NaGeAs (P6_3mc) was studied in HSE06 hybrid DFT, where its calculated band gap equals 0.84 eV. Ga2AlNAs2 (I-4m2) (at 10 GPa) was studied in HSE06 hybrid DFT, where its calculated band gap equals 0.90 eV. La2AgIn3 (Cm) was studied in SevenNet-l3i5 (machine-learned potential), where its shear modulus (Hill average) equals 13.17 GPa, its Young's modulus (Hill average) equals 36.10 GPa, its Poisson's ratio (Hill average) equals 0.371, its longitudinal speed of sound in a polycrystal equals 2.979 km/s, its transverse speed of sound in a polycrystal equals 1.350 km/s and its elastic Debye temperature equals 149.3 K. Within r2SCAN-L, Zr4N2SbS (P-6m2) is found to have a formation energy of -1.48 eV per atom. PbCdSnTe3 (Imm2) was studied in HSEsol, where its volume equals 30.5 Å³ per atom. ordered GeS0.5Se1.5 (Cm) (under biaxial strain of -3.6% in the (001) plane, other dimensions fixed) was studied in r2SCANh, where its calculated band gap equals 1.80 eV. SrFe2S4 (I4/m) (in the BaFe2S4 lattice) was studied in HSE06 hybrid DFT, where its calculated band gap equals 2.51 eV. CaCd3O4 (Pm-3m) was studied in r2SCAN meta-GGA, where its calculated smallest direct gap equals 1.511 eV. ordered In0.5Ga0.5As0.5Sb0.5 (P4mm) (under biaxial strain of -0.75% in the (001) plane) was studied in HSE06 hybrid DFT, where its density of states within about 0.2 eV of the Fermi level equals 0.326 states/eV per atom, its mean Fermi velocity equals 8.972 10⁵ m/s, its energy relative to the unstrained cell equals 0.714 meV/atom and its mean in-plane stress, positive in tension equals -0.721 GPa. Within DFT-LDA, KAgF6 (R-3m) (at 6 GPa) is found to have a volume of 11.8 Å³ per atom. SnTiS2Se2 (C2) was studied in DFT (PBEsol), where its calculated band gap equals 1.06 eV. Within HSE06 hybrid DFT, Cs2GeP2 (Ibam) (-1.2% biaxial strain in the (100) plane) is found to have a lowest optical phonon at the zone centre (negative if imaginary) of 36.69 cm⁻¹. Zr2RuIn (P4/mmm) (in the Zr2FeIn lattice) was studied in r2SCAN meta-GGA (remark: doubtful: it relaxed to a cell whose proportions differ from the given one's by over 8%), where its density of states within about 0.2 eV of the Fermi level equals 0.924 states/eV per atom and its mean Fermi velocity equals 2.829 10⁵ m/s. HfNi2P2 (P-3m1) was studied in r2SCAN+rVV10, where its formation energy equals -0.94 eV per atom. Within HSE06 hybrid DFT, ordered MgPbS0.5Se1.5 (P3m1) (remark: without LO-TO splitting) is found to have a highest zone-center phonon of 331 cm⁻¹. Rb3ClI2 (P-3m1) (in the Cs3ClI2 lattice) was studied in r2SCAN meta-GGA, where its calculated band gap equals 4.10 eV. Within DD-RSH-CAM, ordered AuAlSe1.5S0.5 (P1) is found to have a calculated band gap of 1.86 eV. V6PdSi (Pm-3) was studied in r2SCAN meta-GGA, where its formation energy equals -0.30 eV per atom. SbSAt (P2_1/m) was studied in HSE06 hybrid DFT, where its formation energy equals -0.44 eV per atom. SbInSe3 (P21/m) was studied in r2SCAN-L, where its formation energy equals -0.45 eV per atom. CdBe2STe2 (C222) was studied in HISS, where its electron effective mass equals 0.28 electron masses. SbTlF6 (R-3) was studied in DFT (PBEsol) (remark: without LO-TO splitting), where its highest zone-center phonon equals 598 cm⁻¹. Within r2SCAN meta-GGA, AuSbO4 (C2/c) is found to have a volume of 16.5 Å³ per atom. Within SevenNet-0+D3(BJ) (machine-learned potential), zinc metatitanate (Cmc2_1) (+3% uniaxial deformation along [010], cell otherwise fixed) is found to have an energy relative to the unstrained cell of 5.031 meV/atom and a uniaxial stress, positive in tension of 4.906 GPa. Zr3Nb2MoN6 (P3m1) was studied in MACE-MPA-0 (machine-learned potential), where its volume equals 11.4 Å³ per atom. AuS2I (C222_1) was studied in BEEF-vdW (remark: without LO-TO splitting), where its highest zone-center phonon equals 602 cm⁻¹. Within DFT (PBEsol), AuGa (P-6m2) is found to have a lowest optical phonon at the zone centre (negative if imaginary) of 115.9 cm⁻¹. Within rVV10, Ge2S3 (R-3) (+2% uniaxial deformation along [0001], cell otherwise fixed) is found to have an energy relative to the unstrained cell of 0.784 meV/atom and a uniaxial stress, positive in tension of 0.557 GPa. Within vdW-DF2, GaAl2NP2 (Imm2) (external pressure of 3 GPa) is found to have a calculated smallest direct gap of 0.764 eV. Within r2SCAN+D3(BJ), silicon(IV) fluoride (I-43m) (remark: doubtful) is found to have a volume of 14.8 Å³ per atom. In experiments on it, the volume is 15.83 Å³/atom (diffraction). Within PBEsol+SOC, Y3TiO (Pm-3m) (remark: doubtful: the run may have ended in a false, metastable or unconverged electronic or spin state) is found to have a magnetic moment of 0.00 μB per atom. Within DFT (PBEsol), ordered Ga0.2Al0.8Sb (I-4m2) is found to have an electron effective mass of 0.12 electron masses.